{"compound": "MoSi2-type Au2Al", "space_group": "I4/mmm", "method": "PET-OMat-S (machine-learned potential)", "elastic constant C44 [GPa]": 38.50, "Poisson's ratio (Hill average)": 0.404, "longitudinal speed of sound in a polycrystal [km/s]": 3.391, "transverse speed of sound in a polycrystal [km/s]": 1.363, "elastic Debye temperature [K]": 179.6}
{"compound": "Cd3Zn3SeSTe4", "space_group": "Pm", "system": "1 + 1 superlattice", "method": "PBEsol", "volume [Å³ per atom]": 28.3}
{"compound": "ZnCrN₂", "space_group": "P6₃mc, no. 186", "method": "PET-OMat-S (machine-learned potential)", "bulk modulus [GPa]": 248}
{"compound": "CdSc₂O", "space_group": "R3̄m, no. 166", "method": "HISS", "volume [Å³ per atom]": 16.6}
{"compound": "CoAgCu₄", "space_group": "C2/m, no. 12", "system": "2 + 2 superlattice", "method": "r²SCAN", "theoretical band gap [eV]": 0.00}
{"compound": "Ti₃V₃MoFe", "space_group": "R3̄, no. 148", "system": "2 + 2 superlattice", "method": "LAK", "density of states within about 0.4 eV of the Fermi level [states/eV per atom]": 1.091}
{"compound": "Eu₂Ir₃Pt", "space_group": "R3̄m, no. 166", "method": "PBEsol", "volume [Å³ per atom]": 18.1}
{"compound": "CdHgAs₂P₂", "space_group": "C222, no. 21", "system": "2 + 2 superlattice", "method": "HSE06", "remark": "doubtful: it includes the strain energy of another functional's geometry", "formation energy [eV per atom]": -0.05}
{"compound": "LaScAg2Cd2P4", "space_group": "P3m1", "system": "1 + 1 superlattice", "method": "BEEF-vdW", "hole mass (harmonic mean over directions) [m_e]": 0.208}
{"compound": "BaSrCd₂Sb₄", "space_group": "P4mm, no. 99", "system": "3 + 3 superlattice", "method": "PBEsol", "formation energy [eV per atom]": -0.60}
{"compound": "MnAl₂Ga", "space_group": "P6₃/mmc, no. 194", "method": "PBEsol", "formation energy [eV per atom]": -0.15}
{"compound": "YbPd2Pt", "space_group": "P4/mmm", "method": "SCAN", "volume [Å³ per atom]": 15.9}
{"compound": "Bi₂TaNbO₈", "space_group": "P1̄, no. 2", "system": "2 + 2 superlattice", "method": "PBEsol", "remark": "doubtful", "mean electron effective mass [electron masses]": 1.50}
{"compound": "SrCaO₂", "space_group": "R3̄m, no. 166", "system": "2 + 2 superlattice", "method": "r²SCAN", "hole mass (harmonic mean over directions) [m_e]": 1.043, "shear modulus (Hill average) [GPa]": 68.24, "Young's modulus (Hill average) [GPa]": 167.8, "Poisson's ratio (Hill average)": 0.230, "longitudinal speed of sound in a polycrystal [km/s]": 6.751, "transverse speed of sound in a polycrystal [km/s]": 4.000}
{"compound": "Ti₂Ru₃Sb₂", "space_group": "R3m, no. 160", "method": "r²SCAN", "mean electron effective mass [electron masses]": 0.69}
{"compound": "3R-molybdenum diselenide", "method": "rev-vdW-DF2", "theoretical band gap [eV]": 0.82, "observed": "MoSe2 (R3m): optical gap 1.54 eV (nanostructure, 1 layer, photoluminescence)"}
{"compound": "BaAg2SbAs", "space_group": "I4mm", "system": "3 + 3 superlattice", "method": "TM", "remark": "doubtful: it includes the strain energy of another functional's geometry", "formation energy [eV per atom]": -0.49}
{"compound": "Ba₄CuAuAs₂", "space_group": "P4/nmm, no. 129", "system": "2 + 2 superlattice", "method": "HSE06", "volume [Å³ per atom]": 31.6}
{"compound": "hexagonal dichromium nitride", "method": "PET-OMat-S (machine-learned potential)", "formation energy [eV per atom]": -0.44, "observed": "formation enthalpy -114.7 kJ/mol (298 K)"}
{"compound": "In2AlGaSe6", "space_group": "R3m", "system": "2 + 2 superlattice", "method": "r2SCAN+D3(BJ)", "mean electron effective mass [electron masses]": 0.17}
{"compound": "CaMgPN₃", "space_group": "Cm, no. 8", "system": "1 + 1 superlattice", "method": "LMBJ", "mean electron effective mass [electron masses]": 0.45}
{"compound": "Ag₆InSn", "space_group": "Cmme, no. 67", "system": "2 + 2 superlattice", "method": "r²SCAN", "density of states within about 0.4 eV of the Fermi level [states/eV per atom]": 0.251}
{"compound": "HfWSi", "space_group": "Pnma", "method": "r²SCAN", "density of states within about 0.4 eV of the Fermi level [states/eV per atom]": 0.371}
{"compound": "LaYAl₂O₆", "space_group": "P4/mmm, no. 123", "system": "2 + 2 superlattice", "method": "GW (G0W0@HSE06)", "remark": "doubtful: the result may have an error that comes from the set-up or the analysis", "onset of strong absorption (10 per μm) [eV]": 6.714, "refractive index at 193 nm": 2.529, "extinction coefficient at 193 nm": 0.028}